Formula  Space group  experiment  Method  Volume [Å³ per atom]
Fe-Co-Au compound FeCoAu4  #6  -  MACE-MPA-0 (machine-learned potential)  16.3
CaSiO3  Cmcm  CaSiO3 (P-1): volume = 13.36 Å³/atom (diffraction)  MACE-MPA-0 (machine-learned potential)  9.7
Y5GaAl4  P4/mmm  -  PBEsol  22.5
Pt6Zn2Pb3Sb  Pm  -  HSE06  19.9
Ba3La3As2PSe3  Cm  -  PBEsol  31.4
Ta2MoGa2  P4/mbm  -  r2SCAN  16.0
Y3Sb2Se  P-3m1  -  PBEsol  26.8
lanthanum lead iodide (La2PbI2)  #12  -  MACE-MPA-0+D3(BJ) (machine-learned potential)  38.9
Sc4SbTeSeS  #10  -  HSE06  21.8
Ra4Mg4Sb3PH4  #156  -  HSE06  26.0
tungsten molybdenum rhenium sulfide (WMo2ReS8)  #8  -  r2SCAN+D3(BJ)  17.9
barium strontium lead oxide (Ba2SrPbO5)  #111  -  r2SCAN  20.3
Hf-Mo-Ga compound HfMo2Ga2  #127  -  PET-MAD-S 1.6 (machine-learned potential)  16.2
Zr-Ir-Rh-Zn compound Zr3IrRh2Zn3  #189  -  PBEsol  16.3
LaTaN2O  #26  -  r2SCAN  13.3
niobium molybdenum cobalt silicide (Nb3MoCo4Si4)  #6  -  r2SCAN  13.0
Nb2Co  I4/mcm  -  r2SCAN  15.4
beta-MoB  -  MoB (I41/amd): volume = 10.23 Å³/atom (diffraction)  PET-OMat-S (machine-learned potential)  10.4
In2Al2AsSb3  #1  -  r2SCAN  30.4
hafnium titanium molybdenum nitride (HfTi2MoN4)  #10  -  r2SCAN  10.2
yttrium aluminum oxide (Y3AlO)  #166  -  SevenNet-0 (machine-learned potential)  21.2
D022 VAl3  I4/mmm  -  PBEsol  14.4
Ti-Mo-Ni compound Ti4MoNi  #123  -  PET-OMat-S (machine-learned potential)  15.5
silver zinc gallium telluride (AgZn2GaTe4)  #6  -  PBEsol  29.1
SrAu2ZnSn  I-4m2  -  PBEsol  22.7
Sc2CuGa2  C2/m  -  r2SCAN  17.8
Co-Cu-In-Bi compound CoCuInBi  #26  -  MACE-MPA-0 (machine-learned potential)  18.5
strontium molybdenum tungsten oxide (Sr2MoWO8)  #119  -  HSE06  17.0
Ag2Zn2TeO6  #12  -  r2SCAN+D3(BJ)  13.6
La8SbAs4S3  #166  -  r2SCAN  28.9
strontium calcium oxide (Sr2CaO3)  #164  -  r2SCAN+D4  15.9
Ni-Ag-Cu-Ir compound NiAg2Cu3Ir  #8  -  HSE06  13.7